Q: What does M08-HX give for perovskite potassium zinc fluoride [#221]?
A: The calculated band gap is 10.65 eV.

Q: What does r2SCAN give for GaAlBP3 [C2221]?
A: The hole eff. mass (directional harmonic avg.) is 0.322 m_e.

Task: estimate the PBEsol result for PtMn [Pm-3m] (remark: not the ground state).
Answer: mean atomic volume 14.6 Å^3/atom
Measurements on PtMn (P4/mmm) find a volume of 14.66 Å³/atom (diffraction).

Task: estimate the optPBE-vdW result for Hf6Nb2WIn3 [#65].
Answer: formation energy -0.12 eV atom⁻¹

Q: What does SevenNet-l3i5 (machine-learned potential) give for moncheite (platinum ditelluride)?
A: The mean atomic volume is 26.1 Å^3/atom.
As measured, it has a volume of 24.43 Å³/atom (diffraction).

Q: What does WC give for V2TiSiC4 [P3m1] (+0.75% uniaxial strain along [0001])?
A: The mean atomic volume is 11.4 Å^3/atom.

Q: What does PET-MAD-S 1.6 (machine-learned potential) give for Fr2Ga2P2O [#12] (on the lattice of Fr2Ga2As2O) (remark: without LO-TO splitting)?
A: The highest optical phonon frequency at Γ is 576 cm-1.

Task: estimate the r2SCAN result for Hf4GaSi [#97].
Answer: mean density of states in a window of roughly ±0.2 eV centred on E_F 0.598 states/eV per atom

Task: estimate the PBEsol+DMFT result for CoGe2 [I4/mcm].
Answer: maximum dynamically screened moment of a d shell in the paramagnetic state 0.120 μB, largest instantaneous d-electron local moment 1.378 μB and effective mass enhancement 1.246

Q: What does LDA give for Rh2InSn [P4/mmm]?
A: The minimum optical phonon frequency ω_min at the Γ point (imaginary modes negative) is 106.1 cm-1.

Q: What does SevenNet-l3i5 (machine-learned potential) give for TiVC [#109] (remark: doubtful: it relaxed to a cell whose proportions differ from the given one's by over 8%; without LO-TO splitting)?
A: The highest optical phonon frequency at Γ is 753 cm-1.

Task: estimate the PBEsol result for Ta2TiCo9 [P-3m1] (+1.5% biaxial strain in the (0001) plane).
Answer: mean atomic volume 11.6 Å^3/atom

Q: What does r2SCAN give for ordered Hg0.25Zn0.75Se [#160]?
A: The minimum optical phonon frequency ω_min at the Γ point (imaginary modes negative) is 23.73 cm-1 and the lattice thermal conductivity perpendicular to the c axis at 300 K is 2.852 W/m-K.

Task: estimate the r2SCAN result for Cs2Sr2PBi [#99].
Answer: unit-cell parameter a 5.561 Å, c-axis lattice parameter 8.659 Å, density ρ 4.223 g cm⁻³, ⟨d_NN⟩ 3.368 Å, shortest Cs–neighbor distance in the first coordination shell 3.736 Å and d_max from Cs to its first coordination shell 4.833 Å

Task: estimate the revTPSS result for HfCo2Ga [#225].
Answer: magnetic moment per atom 0.25 μB per atom
Experiment gives HfCo2Ga (Fm-3m) a saturation moment per atom of 0.135 μB (L2_1).

Q: What does r2SCAN give for Li4Se3S [P3m1]?
A: The hole eff. mass (directional harmonic avg.) is 0.780 m_e.

Task: estimate the rSCAN result for NbVC [#129].
Answer: mean density of states in a window of roughly ±0.2 eV centred on E_F 0.393 states/eV per atom

Task: estimate the HSE06 result for Pt8NiPd [#83] (+1.6% biaxial strain in the (001) plane, other dimensions held).
Answer: mean density of states in a window of roughly ±0.2 eV centred on E_F 0.494 states/eV per atom, spin polarization ratio near the Fermi energy -42.84 % and largest atomic spin magnetic moment 1.509 μB

Q: What does r2SCAN+rVV10 give for ordered Mg0.25Cd0.75S0.25Se0.75 [#160]?
A: The m_e* is 0.14 m_e.

Q: What does HSE06 give for Zr2Sn [#140]?
A: The mean atomic volume is 22.7 Å^3/atom.

Q: What does PBEsol give for BaSrPdAg [#216]?
A: The calculated band gap is 0.00 eV.

Task: estimate the r2SCAN+SOC result for BePbS2 [Pmc21].
Answer: mean atomic volume 23.5 Å^3/atom

Q: What does HSE06 give for wolframite-type gallium tantalate?
A: The unit-cell parameter a is 4.596 Å, the b lattice parameter is 5.572 Å, the c-axis lattice parameter is 4.963 Å, the density ρ is 8.221 g cm⁻³, the ⟨d_NN⟩ is 1.927 Å and the β angle of the conventional unit cell is 90.40 degrees.
When it is measured, a = 4.592, b = 5.569, c = 4.965 Å (powder, Rietveld refinement, on the paper's own axes).

Task: estimate the optPBE-vdW result for orthorhombic silicon disulfide (-3% uniaxial strain along [100]).
Answer: mean atomic volume 25.3 Å^3/atom
Experimentally, unstrained SiS2 (Ibam) has a volume of 24.96 Å³/atom (diffraction).

Q: What does HSE06 give for ordered Hg0.2Cd0.8S0.4Se0.6 [#160]?
A: The calculated min. direct gap is 1.160 eV.

Task: estimate the LDA result for TiIrGe [#194].
Answer: mean atomic volume 14.4 Å^3/atom

Q: What does r2SCAN give for LaIrGa5 [#123]?
A: The formation energy is -0.58 eV atom⁻¹.

Task: estimate the BEEF-vdW result for ordered YTe0.5Se0.5 [#160] (-1.5% uniaxial strain along [11-20]).
Answer: mean density of states in a window of roughly ±0.2 eV centred on E_F 0.218 states/eV per atom, elastic strain energy 1.511 meV per atom and tension-positive uniaxial stress -1.152 GPa

Q: What does PET-OMat-S (machine-learned potential) give for EuGe2-type barium disilicide (+2.4% uniaxial strain along [0001])?
A: The mean atomic volume is 26.1 Å^3/atom.
Experimentally, unstrained BaSi2 (P-3m1) has a volume of 25.20 Å³/atom (diffraction).

Q: What does TM give for RhPt2Al2 [#12]?
A: The mean atomic volume is 14.9 Å^3/atom.

Task: estimate the optPBE-vdW result for ScCu4Cd [#216] (+2.4% biaxial strain in the (110) plane, other dimensions held).
Answer: mean density of states in a window of roughly ±0.2 eV centred on E_F 0.495 states/eV per atom, elastic strain energy 11.67 meV per atom and half-trace of the in-plane stress tensor (compression negative) 5.122 GPa

Task: estimate the HSE06 result for chalcopyrite CdSnAs2 [I-42d] (+1% uniaxial strain along [110]).
Answer: mean atomic volume 28.4 Å^3/atom